## Pt2PdSn (P4/mmm)
r2SCAN results
mean atomic volume: 16 A^3/atom

## Mg<sub>8</sub>Hf<sub>3</sub>BiN<sub>2</sub> (P-3m1, no. 164)
PBEsol results
E<sub>f</sub>: -0.5 eV per atom

## Li<sub>12</sub>Mg<sub>3</sub>Hf<sub>2</sub>Zr<sub>7</sub>N<sub>18</sub> (Cm, no. 8)
r2SCAN results
mean atomic volume: 11 A^3/atom

## Fe2Co3NiGaSi (Pmn21), (010) surface
r2SCAN results
H<sub>2</sub>O adsorption energy ΔE<sub>ads</sub> in the molecular state from r2SCAN: -0.51 eV

## ScZr<sub>11</sub>N<sub>16</sub> (Cm, no. 8)
r2SCAN results
shear modulus: 106 GPa
E: 268 GPa

## beryllium sulfide (R3m, no. 160)
a learned potential, on a structure that the potential relaxed and DFT didn't results
volume after relaxation with a machine-learning interatomic potential instead of DFT: 14.82 A^3/atom
MLIP formation energy (MLIP-relaxed structure, no DFT relaxation): -1.246 eV per atom
ML-potential decomposition energy (negative if stable, structure relaxed by the potential and not by DFT): 71 meV atom⁻¹
lab value: BeS (zincblende, F-43m): formation enthalpy -56 kcal/mol (298.15 K, solution calorimetry)

## Ba<sub>2</sub>Pa<sub>2</sub>O<sub>7</sub> (Fd-3m, no. 227)
r2SCANh results
magnetization M: 0.0 Bohr magnetons per atom

## ThUO4 (P4/mmm)
r2SCAN results
mean atomic volume: 14 A^3/atom

## Rh<sub>2</sub>InGe<sub>2</sub> (P-3m1, no. 164)
PBEsol results
shear modulus: 45 GPa
E: 121 GPa

## YZr4N6 (Cmcm)
r2SCAN results
E<sub>f</sub>: -1.9 eV per atom

## MgPt2Cu (P4/mmm)
r2SCAN results
ρ<sub>calc</sub>: 13.83 g/cm^3
E<sub>compound</sub> − E<sub>competing</sub> phases: -2 meV atom⁻¹
cohesive energy of the solid: 4.82 eV per atom
DOS at E<sub>F</sub>: 0.41 per eV per atom

## CuAu6Al2 (P-62m)
r2SCAN results
mean atomic volume: 16 A^3/atom

## K<sub>4</sub>PbSnGe<sub>2</sub> (I-4, no. 82)
r2SCAN+rVV10 results
magnetization M: 0.0 Bohr magnetons per atom

## brannerite-type thorium titanate, O vacancy
the study of a defect (r2SCAN, against HSE06's band edges) results
O vacancy formation energy under O-poor conditions with the Fermi level at mid-gap: -1.17 eV

## orthorhombic silicon disulfide, (120) facet
r2SCAN+rVV10 results
surface energy γ: 0.1 J/m2

## Sr<sub>2</sub>C<sub>13</sub>O<sub>2</sub> (P321, no. 150)
r2SCAN+rVV10 results
mean atomic volume: 12 A^3/atom

## Rb<sub>3</sub>LuH<sub>6</sub> (P2<sub>1</sub>/c, no. 14)
DD-RSH-CAM results
calculated DD-RSH-CAM band gap: 6.02 eV

## yttrium orthovanadate (I4<sub>1</sub>/amd, no. 141)
r2SCAN results
surface energy weighted by Wulff facet area fractions: 0.79 J/m2
relative area of the most exposed facet family in the Wulff construction: 65 %
flatness of the Wulff polyhedron: 1
elongation of the Wulff polyhedron: 1.72
sphericity (Wulff construction): 0.84
E<sub>f</sub> of a 5 nm nanoparticle: -3.201 eV per atom

## Mg<sub>2</sub>Mo<sub>3</sub>O<sub>8</sub> (P6<sub>3</sub>mc, no. 186)
r2SCAN+rVV10 results
magnetization M: 0.0 Bohr magnetons per atom

## AlSbI<sub>4</sub>Br<sub>2</sub> (P-1, no. 2)
r2SCAN+rVV10 results
shear modulus: 4 GPa
E: 12 GPa

## Ag<sub>2</sub>MgP<sub>2</sub>S<sub>6</sub> (C2/c, no. 15)
r2SCAN+rVV10 results
shear modulus: 18 GPa
E: 48 GPa

## CsSr<sub>5</sub>N<sub>10</sub> (P4/mmm, no. 123)
PBEsol results
magnetization M: 0.0 Bohr magnetons per atom

## Li<sub>5</sub>IrSn<sub>2</sub> (P-4m2, no. 115)
r2SCAN results
ρ<sub>calc</sub>: 5.89 g/cm^3
E<sub>compound</sub> − E<sub>competing</sub> phases: 25 meV atom⁻¹
cohesive energy of the solid: 3.10 eV per atom
DOS at E<sub>F</sub>: 0.37 per eV per atom

## Li2Pt2Ti2O9 (P-1)
r2SCAN results
remark: with most of the surface rearranged
contribution of {0001} to the surface area of the equilibrium crystal shape (ECS): 0.0 %

## KLa7Pt2Rh2Te6 (P-3m1)
r2SCAN+rVV10 results
surface energy of the most stable facet and termination: 0.53 J/m2
work function of the most stable termination of the lowest-energy surface: 1.46 eV

## Ba<sub>2</sub>MgSe<sub>3</sub> (Pnma, no. 62)
HSE06 results
calculated direct gap E<sub>g</sub>^dir: 2.85 eV
calculated band-gap energy (incl. SOC): 2.73 eV

## LiPa<sub>3</sub>O<sub>8</sub> (I4/mmm, no. 139)
r2SCAN results
E<sub>compound</sub> − E<sub>competing</sub> phases: -33 meV atom⁻¹

## potassium ditungstate (Cmce, no. 64)
r2SCAN results
mean atomic volume: 17 A^3/atom
lab value: K2W2O7 (P21/c): volume 14.36 Å³/atom (diffraction)

## strontium zinc oxide (P3<sub>1</sub>21, no. 152), O vacancy
the study of a defect in HSE06 (with r2SCAN's lattice and size correction) results
HSE06 donor charge transition level below the conduction band minimum: 1.64 eV
depth of the deepest anion vacancy level from the nearest band edge (HSE06): 1.64 eV

## TaMo<sub>2</sub>Ga<sub>2</sub>B<sub>4</sub> (P4<sub>2</sub>/mmc, no. 131)
r2SCAN results
mean atomic volume: 11 A^3/atom

## Cu<sub>6</sub>Al<sub>19</sub>Se<sub>32</sub> (P-42m, no. 111), (001) facet
r2SCAN results
surface energy γ: 0.4 J/m2

## A15 W<sub>3</sub>Si
r2SCAN results
shear modulus: 154 GPa
E: 394 GPa